With DFT-HSE06, we obtain for ordered Ga0.5Al0.5N (space group Pmn21, No. 31) a calculated maximum gap around the Fermi energy of 4.279 eV and a calculated energy of the lowest unoccupied state relative to the highest occupied state of 4.279 eV.

With DFT-PBE, we obtain for a Nb dopant on a Ta site (site 1 of 2) in Ta2ScLuO8 (space group P2, No. 3) (1-in-4 replacement) a calculated maximum gap around the Fermi energy of 3.829 eV and a calculated energy of the lowest unoccupied state relative to the highest occupied state of 3.829 eV.

With DFT-PBEsol, we obtain for a neutral Cd vacancy defect in ZnCdMgO3 (space group P3m1, No. 156) (24 atoms per supercell) a calculated maximum gap around the Fermi energy of 1.373 eV and a calculated energy of the lowest unoccupied state relative to the highest occupied state of 0.000 eV.

Calculations on Al5BN6 (space group R3) with DFT-PBE yield a calculated maximum gap around the Fermi energy of 4.489 eV and a calculated energy of the lowest unoccupied state relative to the highest occupied state of 4.489 eV.

With DFT-PBEsol, we obtain for a Cl dopant on a Se site (site 1 of 3) in Bi2Y2Se3Te3 (space group P1, No. 1) (1-in-9 replacement) a calculated maximum gap around the Fermi energy of 0.368 eV and a calculated energy of the lowest unoccupied state relative to the highest occupied state of 0.000 eV.

Calculations on Ga3AlPAs3 (space group Pm) with SCAN yield a calculated maximum gap around the Fermi energy of 1.438 eV and a calculated energy of the lowest unoccupied state relative to the highest occupied state of 1.438 eV.

Calculations on n = 2 Ruddlesden–Popper Ti2Sr3O7 with vdW-DF-C09 yield a calculated maximum gap around the Fermi energy of 1.914 eV and a calculated energy of the lowest unoccupied state relative to the highest occupied state of 1.914 eV. In the lab, Ti2Sr3O7 (I4/mmm) shows a band gap of 3.44 eV (powder, 295 K, diffuse reflectance).

With DFT-PBEsol, we obtain for a Mg dopant on a Li site (site 4 of 4) in TiZrLi4O6 (space group C2, No. 5) (x_Mg = 8.33%) a calculated maximum gap around the Fermi energy of 3.161 eV and a calculated energy of the lowest unoccupied state relative to the highest occupied state of 0.000 eV.

With DFT-PBE, we obtain for a Ge dopant on a N site in zinc-blende ScN (space group F-43m, No. 216) (1-in-16 replacement) a calculated maximum gap around the Fermi energy of 1.064 eV and a calculated energy of the lowest unoccupied state relative to the highest occupied state of 0.000 eV. Experimentally, undoped ScN (Fm-3m) has a band gap of 0.9 eV.

Calculations on ordered TaAs0.75P0.25 (space group C2, No. 5) with HSE06@PBE yield a calculated maximum gap around the Fermi energy of 0.334 eV.

With DFT-HSE06, we obtain for ordered Si0.5Ge0.5 (space group P3m1, No. 156) a calculated maximum gap around the Fermi energy of 0.971 eV and a calculated energy of the lowest unoccupied state relative to the highest occupied state of 0.971 eV. In experiments on Si0.5Ge0.5 (alloy, amorphous), the optical gap is 1.43 eV (film, hydrogenated a-Si,Ge:H, about 50 at.% Ge, magnetron sputtered, Tauc plot).

With B3LYP, we obtain for a Cd dopant on a Ga site in ZnGaInO4 (space group R3m, No. 160) (1-in-4 replacement) a calculated maximum gap around the Fermi energy of 1.774 eV, a calculated energy of the lowest unoccupied state relative to the highest occupied state of 0.656 eV, a total magnetization of the cell of 1 μB and a largest atomic spin magnetic moment of 0.402 μB. Experimentally, undoped ZnGaInO4 (R-3m) has a band gap of 3.27 eV (powder, optical gap).

Calculations on Zn2GaAl3O8 (space group Cm) with PBE0 yield a calculated maximum gap around the Fermi energy of 5.102 eV and a calculated energy of the lowest unoccupied state relative to the highest occupied state of 5.102 eV.

Calculations on a neutral Se vacancy (site 3 of 3) in Cd2SeTe (space group P3m1) (36-atom cell) with DFT-PBEsol yield a calculated maximum gap around the Fermi energy of 0.289 eV and a calculated energy of the lowest unoccupied state relative to the highest occupied state of 0.289 eV.

Calculations on a neutral N vacancy (next to 3 In and 3 Sc) in YSc2In2N5 (space group Cm) (30-atom cell) with DFT-PBEsol yield a calculated maximum gap around the Fermi energy of 0.560 eV and a calculated energy of the lowest unoccupied state relative to the highest occupied state of 0.000 eV.

With GFN1-xTB (tight binding), we obtain for GeSi5C6 (space group P3m1, No. 156) a calculated maximum gap around the Fermi energy of 2.267 eV and a calculated energy of the lowest unoccupied state relative to the highest occupied state of 2.267 eV.